compound & space group & system & theory & remark & result & experimental value \\
\hline
Ru2Ba2N3F3 & Fmm2 & +1.6% uniaxial strain along [100] & DFT-PBE & - & volume per atom 19.6 Å3/atom & - \\
InAl3N4 & P-43m & at 3 GPa & DFT-PBE & - & lowest optical-branch frequency at the BZ center (negative for an imaginary mode) 192.8 cm-1 & - \\
Mo3W2N5 & P-6m2 & -1.6% biaxial strain in the (0001) plane & DFT-PBEsol & - & lattice strain perpendicular to the (0001) planes 1.030 % & - \\
VMnC2 & P-6m2 & -3% uniaxial strain along [0001] & DFT-PBE & - & electronic density of states near the Fermi level (within about 0.2 eV) 0.472 states/eV per atom; average Fermi velocity 2.346 10⁵ m/s & - \\
anatase-type ZrO2 & - & - & DFT-r2SCAN & - & volume per atom 14.4 Å3/atom & ZrO2 (P21/c): volume 11.70 Å³/atom (diffraction) \\
Pb4CdSeTe4 & R3m & - & GFN1-xTB (tight binding) & - & compression modulus 74 GPa & - \\
Cu6AsPO8 & P23 & - & DFT-r2SCAN & doubtful & electronic density of states near the Fermi level (within about 0.4 eV) 0.128 states/eV per atom & - \\
NaSb & P63/mmc & started as NiAs type & DFT-PBE & - & crystallographic density Dx 4.105 g/cm3; average nearest-neighbor distance 2.986 Å; lattice parameter a 4.906 Å; length of lattice vector c 5.620 Å; smallest separation between any sodium atom and another atom 2.810 Å & NaSb (P21/c): density 4.03 g/cm³ (X-ray) \\
hexagonal La2O3 & P-3m1 & - & GW (G0W0 from PBE) & - & computed Eg 5.39 eV & band gap 5.4 eV \\
Ru3Ag & Pm-3m & - & DFT-r2SCAN & - & electronic density of states near the Fermi level (within about 0.2 eV) 0.810 states/eV per atom; average Fermi velocity 4.986 10⁵ m/s; spin polarisation near the Fermi level -3.51 %; largest single-site spin moment (m_max) 1.256 μ_B & - \\
Zn3Zr & Pm-3m & - & WC & - & compression modulus 111 GPa & - \\
AlYScN3 & P3m1 & - & PET-MAD-S 1.6 (machine-learned potential) & - & lowest optical-branch frequency at the BZ center (negative for an imaginary mode) 151.3 cm-1 & - \\
MgZn3Te4 & Amm2 & +1.5% biaxial strain in the (001) plane & DFT-PBEsol & - & computed minimum direct band gap 1.136 eV & unstrained MgZn3Te4 (alloy, F-43m): band gap 2.4 eV (UV-vis-NIR transmittance) \\
W2NbTaAs8 & Cm & -1% biaxial strain in the (100) plane & DFT-PBE & - & electronic density of states near the Fermi level (within about 0.4 eV) 0.332 states/eV per atom & - \\
Hg4TeSeS2 & Cm & - & DFT-r2SCAN & doubtful & formation energy from the elements -0.18 eV/atom & - \\
Mo4S5Se3 & P3m1 & - & r2SCAN+D3(BJ) & doubtful & relative permittivity εr (electronic contribution, averaged over directions) 12.41; mean long-wavelength refractive index 3.523 & - \\
Ta2O5 & Pmmn & - & MACE-MPA-0+D3(BJ) (machine-learned potential) & - & ΔE relative to I4/mmm -172.9 meV/atom & - \\
BN & P-6m2 & +0.8% biaxial strain in the (0001) plane & rev-vdW-DF2 & - & volume per atom 9.0 Å3/atom & unstrained BN (F-43m): volume 5.91 Å³/atom (diffraction) \\
ScSb & Fm-3m & on the lattice of ScBi & rSCAN & - & electronic density of states near the Fermi level (within about 0.2 eV) 0.144 states/eV per atom & - \\
VGaY2O7 & Cm & - & DFT-PBEsol & doubtful & harmonic average of the effective mass of holes over crystal directions 3.903 m_e & - \\
AgAuNi4Sn4 & Pm & -1.2% uniaxial strain along [010] & DFT (LDA) & - & longest Ni bond length in the first coordination shell 2.817 Å; mean transverse strain ε_trans 0.423 % & - \\
O'3-NiNaO2 & C2/m & -1.2% biaxial strain in the (001) plane & DFT-r2SCAN & - & total magnetic moment per atom 0.25 μB per atom & - \\
LiH2N & Fddd & - & PBE+D3(BJ) & - & ΔE relative to I-4 0.88 meV/atom & - \\
Ti5Hf3N8 & P2/m & +1% biaxial strain in the (001) plane & r2SCAN+rVV10 & - & electronic density of states near the Fermi level (within about 0.4 eV) 0.393 states/eV per atom & - \\